Simulation summary

1. CsPbI3 (Cmcm, No. 63), (110) surface, 9.0 Å thin film: TPSS ionization potential 5.66 eV; vs measured: CsPbI3 (orthorhombic perovskite, Pnma): ionisation energy = 6.25 eV (film, UPS with fitted band onset)
2. Ti5TaIr2 (P-4m2, No. 115), substitutional Ru on the Ir site, sublattice concentration 1/8: MS1 (remark: doubtful: it includes the strain energy of another functional's geometry) substitution energy E_sub 1.24 eV
3. cubic Laves phase LaAl2, substitutional Ge on the Al site, sublattice concentration 1/16: PET-MAD-S 1.6 (machine-learned potential) substitution energy E_sub -0.22 eV
4. Ga3Al2N2Sb3 (Cm, No. 8), (010) surface, 5.7 Å thin film: GGA-PBEsol surface energy per unit area 0.35 J/m^2
5. RuCo2CuAl4 (I4/mmm, No. 139), (100) surface, 9.8 Å thin film: HSE06 calculated VBM–CBM gap 0.00 eV
6. IrNi2Zn4 (I4/mmm), Ru substituting for Ir, 1 in 4: r²SCAN near-Fermi-level density of states (DOS, window half-width ≈ 0.4 eV) 0.353 states/eV per atom
7. Zr4VC2N3 (Imm2, No. 44), neutral N vacancy (site 1 of 3), 30-atom supercell: HSE06 near-Fermi-level density of states (DOS, window half-width ≈ 0.4 eV) 0.297 states/eV per atom
8. double perovskite La2NiRuO6: r²SCAN magnetic moment per atom 0.40 Bohr magnetons per atom
9. Mo10B4AsP (I422): r²SCAN transverse acoustic velocity v_T in polycrystalline form 3.670 km/s, Debye temperature Θ_D from the average sound velocity 525.2 K
10. ZrPtSi (P31m), Bi substituting for Si (next to 3 Pt and 6 Zr), 1 in 9: BEEF-vdW substitution energy E_sub 2.83 eV
11. wurtzite GaAs (P63mc), Hf substituting for Ga, 6.25% Hf: LDA (remark: doubtful) net spin magnetization integrated over the cell 0.358 μB, largest atomic spin magnetic moment 0.158 μB
12. CsRb2Au3Sb2 (R-3m, No. 166): HSE06 calculated density 6.674 g/cm³, average nearest-neighbor distance 3.095 Å, a-axis lattice constant 6.660 Å, unit-cell parameter c 22.12 Å, Sb–neighbour distance averaged over the 3 closest atoms 2.661 Å
13. MoAl12 (Im-3, No. 204), substitutional vanadium on the Mo site, sublattice concentration 1/4: PET-MAD-S 1.6 (machine-learned potential) substitution energy E_sub 0.40 eV
14. Bi3SbSe3Te3 (Cm): LDA calculated widest band gap in the vicinity of the Fermi level 0.296 eV, calculated HOMO-LUMO energy gap ΔE_HL 0.296 eV
15. ScPtPdZn (I-4m2, No. 119), (100) surface, 8.2 Å thin film: rMS-RPBEl (remark: doubtful: it includes the strain energy of another functional's geometry) surface energy per unit area 1.54 J/m^2
16. SrCa3Zn2 (P4mm): GGA-PBEsol (remark: without LO-TO splitting) ω_max(Γ) 173 cm^-1
17. Hf4SiN3 (P63/mmc, No. 194), neutral Hf vacancy (6-fold site), 48 atoms per supercell, pure elements as reference: r²SCAN (remark: doubtful) energy of formation 1.61 eV
18. In3AlN3As (P3m1), neutral N vacancy (site 3 of 3), 32-atom cell: r2SCAN+SOC near-Fermi-level density of states (DOS, window half-width ≈ 0.4 eV) 0.122 states/eV per atom
19. Ba3Fe3Si2TaO14 (P321): r2SCAN+rVV10 (remark: not the ground state) largest atomic spin magnetic moment 3.871 μB
20. Bi3TaO7 (C2221, No. 20), substitutional Ti on the Ta site, sublattice concentration 1/4: r²SCAN a-axis lattice constant 7.846 Å, cell parameter along the b axis 10.86 Å, unit-cell parameter c 7.595 Å, average nearest-neighbor distance at the 6-coordinate dopant site 1.991 Å, change in cell volume per atom -1.233 %
21. KAg2SbSe4 (I-42m, No. 121), (100) surface, 7.0 Å thin film: HSE06 CBM depth below vacuum 3.70 eV
22. Rb3NbSe3Te (R3m, No. 160), neutral Nb on the Te site, 32-atom supercell: HSE06 mean outward displacement of first-shell atoms from the defect site 0.239 Å, maximum change in position of a host atom 0.239 Å
23. CoNi2Ga6 (P-3m1): r²SCAN near-Fermi-level density of states (DOS, window half-width ≈ 0.2 eV) 0.485 states/eV per atom
24. Cs4KCuO2Se (P4/mmm, No. 123), neutral Cs on the K site, 36-atom supercell: DD-r2SCANH calculated widest band gap in the vicinity of the Fermi level 3.389 eV, calculated HOMO-LUMO energy gap ΔE_HL 3.389 eV